First-principles data

CsHgRuBr6 (C2); r2SCAN+rVV10; m_h at 4° to [100] 2.7 m0; m_h* (∥ b) 9.9 m0; hole effective mass at 4° from the normal to the ab plane 11 m0
orthorhombic Y₂SnAs (Cmcm, orthorhombic); r2SCAN+rVV10; R(450 nm) 41 %; R(550 nm) 40 %; R(633 nm) 37 %; R(650 nm) 37 %
tetragonal Mn₂Fe₂IrPtAl₂ (P4̄m2, tetragonal); r²SCAN; average volume of manganese atoms by Bader partitioning 10.6 Å3; average volume of iron atoms by Bader partitioning 13.2 Å3; average volume of iridium atoms by Bader partitioning 24.6 Å3; average volume of platinum atoms by Bader partitioning 24.2 Å3; average volume of aluminum atoms by Bader partitioning 6.0 Å3
tetragonal KSrAsO₄·8H₂O (I4₁md, tetragonal); r²SCAN; cell volume per atom 9.6 Å3/atom
tetragonal Cs₂KCd₂Cl₇ (I4/mmm, tetragonal); r2SCAN+rVV10; ab-plane hole mass 1.4 m0
triclinic Ti₅Ta₂Nb₂ (P1̄, triclinic); r²SCAN; log-log slope of magnetic moment versus volume 9.96; hydrostatic bulk modulus 133 GPa
tetragonal IrCu₂Zn (P4/mmm, tetragonal); r²SCAN; real part of the dielectric function at 633 nm -5.4; imaginary dielectric function ε_2(633 nm) 24
orthorhombic Sr₅Ca₂Sn₃N₂ (Cmmm, orthorhombic); r²SCAN; R(450 nm) 36 %; R(550 nm) 38 %; R(633 nm) 36 %; R(650 nm) 37 %
rhombohedral GaTaCl₆ (R3̄, rhombohedral); r2SCAN+rVV10; formation energy from the elements -1.43 eV/atom
rhombohedral Pm₃DyO₆ (R3̄, rhombohedral); r²SCAN; ab-plane hole mass 5.3 m0; hole effective mass along the c axis 17 m0
rhombohedral GeSe (R3̄m, rhombohedral); r2SCAN+rVV10; compression modulus 33 GPa [measured: GeSe (Pnma): bulk modulus 37.9 GPa]
triclinic C₇H₆S₅ (P1̄, triclinic); r2SCAN+rVV10; rate of change of the band gap with pressure -111 meV/GPa; computed change in band gap per unit volumetric strain 1.24 eV; computed volume deformation potential of the minimum direct band gap 0.83 eV; hydrostatic bulk modulus 11.2 GPa
triclinic KNp(SO₄)₂ (P1̄, triclinic); r2SCAN+U; formation energy from the elements -2.29 eV/atom
orthorhombic RbCaGaF₆ (Imma, orthorhombic); r²SCAN; main component V_zz of the EFG tensor at Rb 2.06 ×10²¹ V/m²; Rb quadrupolar asymmetry parameter η_Q 0.58; magnitude of e²qQ/h at the Rb site 6.64 MHz; highest Rb NQR frequency 3.50 MHz; main component V_zz of the EFG tensor at Ca -4.85 ×10²¹ V/m²; Ca quadrupolar asymmetry parameter η_Q 0.96
RuTa3Se8 (Imm2); r2SCAN+rVV10; cell volume per atom 21.6 Å3/atom
Na5LiCo2(CO3)2(PO4)2 (P1); HSE; computed minimum direct band gap 4.73 eV